First-principles data

formula; space group; case; functional; remark; result; measured
ordered In0.5Ga0.5O; R-3m, rhombohedral; -; HSE06 hybrid DFT; -; net magnetic moment μ 0.0 μ_B/atom; -
LaZn3In; I4mm, tetragonal; -; r²SCAN+rVV10; -; "mean surface energy of the equilibrium morphology 1.20 J/m2; surface area fraction of the dominant form on the equilibrium crystal shape 41 %; flatness of the minimum-surface-energy crystal shape 1.055; elongation of the equilibrium crystal habit 1; sphericity Ψ of the equilibrium particle shape 0.96; formation energy E_f of 5 nm NPs -0.222 eV atom⁻¹"; -
Sc2Mn3Ir; C2/m, monoclinic; -; r2SCAN meta-GGA; -; lowest antisite pair formation energy 0.55 eV; -
TmBiTe3; P21/m, monoclinic; -; r²SCAN+D4; 4f moments left out; areal magnetization of an isolated monolayer 0 μB per nm²; -
Nb2Co12P7; P-6, hexagonal; -; r2SCAN meta-GGA; -; "maximum local magnetic moment 1.26 Bohr magnetons; net magnetization 0.49 T; magnitude of the spin polarization at the Fermi level 4 %; FM stabilisation energy against the most favourable competing order 26 meV per magnetic atom"; -
Mn8Co; I4/mmm; -; r2SCAN meta-GGA; -; incompressibility 92 GPa; -
AgZnGaSe3; I-42d, tetragonal; -; r2SCAN meta-GGA; -; "modulus of rigidity (G) 22 GPa; Young modulus 58 GPa"; -
Cr15Ta16PoO88; R3m, rhombohedral; -; HSE06 hybrid DFT; -; theoretical Eg 2.7 eV; -
CsGaP; C2/m, monoclinic; (100) slab; r²SCAN+rVV10; -; specific surface energy 0.2 J/m2; -
ordered Hf0.8Zr0.2C; I4/m, tetragonal; dilute Al impurity; r2SCAN meta-GGA; -; "Al solution enthalpy 1.90 eV; solution energy of Al referenced to its chemical potential at saturation 2.43 eV; ΔV per Al atom -4.8 Å³"; -
Ca5VO6; C2/m, monoclinic; -; r2SCAN meta-GGA; -; net magnetic moment μ 0.0 μ_B/atom; -
YSc3P4; Cmmm; -; r²SCAN+rVV10; -; formation enthalpy -1.7 eV atom⁻¹; -
ZrAl3-type Pd3Tl; -; (114) slab; RPBE; -; "RPBE ΔE_ads(*H) -0.41 eV; E_ads of OH (RPBE) 0.80 eV; relative adsorption energy Ead(H) − Ead(OH) at the RPBE level -1.21 eV"; -
Ti3FeNi12; P-6m2, hexagonal; -; r2SCAN meta-GGA; -; "maximum local magnetic moment 3.35 Bohr magnetons; net magnetization 0.35 T; magnitude of the spin polarization at the Fermi level 74 %; FM stabilisation energy against the most favourable competing order 16 meV per magnetic atom"; -
K3NpO4(O2); P21/c, monoclinic; -; r2SCAN meta-GGA; -; net magnetic moment μ 0.0 μ_B/atom; -
Na2Pd3O4; Immm, orthorhombic; -; r²SCAN+rVV10; -; formation enthalpy -1.0 eV atom⁻¹; -
Ba2Ag2Te3; C2/m, monoclinic; -; r²SCAN+rVV10; -; "density 6.09 g/cc; E_coh per atom 3.85 eV atom⁻¹"; -
CeIrGe; Pnma, orthorhombic; -; r2SCAN meta-GGA; -; "modulus of rigidity (G) 40 GPa; Young modulus 108 GPa"; -
TiGeSi; Cmcm, orthorhombic; face: (0 1 0), rich: Ge; r2SCAN meta-GGA; -; surface formation energy of the most stable termination of the (010) facet at the upper limit of the germanium chemical potential 1.16 J/m2; -
U2Co3Al9; Cmcm, orthorhombic; -; r2SCAN meta-GGA; -; formation enthalpy -0.4 eV atom⁻¹; -
zinc-blende CdS; F-43m; -; r²SCAN+rVV10; -; formation enthalpy -0.8 eV atom⁻¹; formation enthalpy = -147.6 kJ/mol (powder, 298 K, oxide melt drop solution calorimetry)
Pb5MgTi2Nb2O15; Cm, monoclinic; -; HSE06 hybrid DFT; -; "theoretical Eg (direct) 3.77 eV; theoretical band gap in the presence of spin-orbit coupling 3.31 eV"; -
Zr4Zn2N; Fd-3m; neutral N vacancy, N-rich; r2SCAN meta-GGA; -; E_form 4.6 eV; -
PrAsO3; P21/m, monoclinic; (11-1) slab; band alignment in G0W0 (on r²SCAN's bands); 4f levels left out; "E_vac − E_VBM (G0W0, lowest-energy surface) 6.91 eV; G0W0 electron affinity of the most stable surface 2.20 eV"; -
alpha-ZrNBr; -; start: HSE06; G0W0 from HSE06; -; "lowest direct HSE06+G0W0 bandgap 3.42 eV; minimum direct gap minus fundamental gap (G0W0 on HSE06) 0.00 eV"; -
Ti3Se2S4; P3m1; -; r²SCAN+D4; -; formation enthalpy -1.4 eV atom⁻¹; -
SrPd4P3; P4/mmm, tetragonal; -; r2SCAN meta-GGA; -; formation enthalpy -0.7 eV atom⁻¹; -
Sc4In2O9; P-3c1, trigonal; (01-11) slab; r2SCAN meta-GGA; -; specific surface energy 1.6 J/m2; -
Pb15NbTe24; P1, triclinic; -; r²SCAN+rVV10; -; formation enthalpy -0.3 eV atom⁻¹; -
Zn2BeTe3; Cc, monoclinic; -; r²SCAN+rVV10; -; mean atomic volume 26 Å^3/atom; -
CrGeO4; I41md, tetragonal; -; r2SCAN meta-GGA; -; formation enthalpy -2.0 eV atom⁻¹; -
Rb2Se2O5; P1; (11-1) surface; r2SCAN meta-GGA; -; specific surface energy 0.2 J/m2; -